formula; symmetry; system; method; remark; result; experimental value
fluorite-type Al2Cu; Fm-3m; (111) surface, 9.9 Å film; WC; doubtful: it includes the strain energy of another functional's geometry; surface formation energy 1.41 J/m2; -
rock salt NdO; -; -; GGA-PBE; -; E_f -2.93 eV atom⁻¹; formation enthalpy -574.3 kJ/mol (rocksalt, powder, high temperature oxide melt solution calorimetry)
(1 0 0) TiFe3Co2 surface; Cmmm; 6.0 Å film; GGA-PBE; doubtful; magnetic moment per atom 1.61 μ_B/atom; -
normal spinel Mg2SnO4; Fd-3m; In substituting for Sn, 1 in 4; r2SCANh; -; "calculated largest eigenvalue gap in the neighborhood of the Fermi level 2.890 eV; calculated energy gap between occupied and unoccupied states 0.000 eV; total magnetic moment per cell 1 μB; largest on-site spin moment 0.195 μB"; -
GeBi2Te4; R3m; -; rVV10; -; frequency of the lowest Γ-point optical mode (negative values denote imaginary frequencies) 32.84 cm⁻¹; -
Hf2ZrSe3Te3; Cm; ultrathin sheet, 2 layers; optB88-vdW; -; vacuum work function 5.15 eV; -
CaIn2O4; Fd-3m; neutral Ca vacancy, 28-atom cell; GGA-PBEsol; -; "mean outward relaxation of the nearest neighbours around the defect 0.109 Å; greatest distance moved by any host atom 0.122 Å"; -
alpha-Ga2O3; R-3c; -; SevenNet-0+D3(BJ) (machine-learned potential); -; mean atomic volume 9.9 Å^3/atom; Ga2O3 (C2/m): volume 10.44 Å³/atom (273 K, diffraction)
MgZn5O6; P3m1; Cu substituting for Zn (site 1 of 5), 1 in 15; GGA-PBE; -; "total magnetic moment per cell 0.999 μB; largest on-site spin moment 0.562 μB"; -
thenardite (Na2SO4); -; Cl substituting for O, 1 in 16; PW91; -; "total magnetic moment per cell 1 μB; largest on-site spin moment 0.239 μB"; -
InGaAl4N6; Cm; -; r²SCAN; -; E_f -1.17 eV atom⁻¹; -
(1 0 0) ordered In0.2Ga0.8P surface; Imm2; 7.9 Å film; GGA-PBEsol; -; electron affinity (EA) 4.12 eV; -
(1 1 0) SrCa2F6 surface; Immm; 13.0 Å film; PET-MAD-S 1.6+D3(BJ) (machine-learned potential); -; surface formation energy 0.56 J/m2; -
Mg2Zr3O8; P63mc; neutral Zr vacancy, 26-atom cell; GGA-PBE; -; "calculated largest eigenvalue gap in the neighborhood of the Fermi level 2.496 eV; calculated energy gap between occupied and unoccupied states 0.238 eV"; -
SnHfGe2; R3m; (11-20) surface, 4.3 Å film; GGA-PBE; doubtful: the cells may differ in a second way, such as a distortion that only some of them made, so their differences needn't come from the stated change; vacuum work function 3.63 eV; -
(11-20) GaAlAsBi surface; R3m; 10.5 Å film; PBE+D4; -; electron affinity (EA) 4.12 eV; -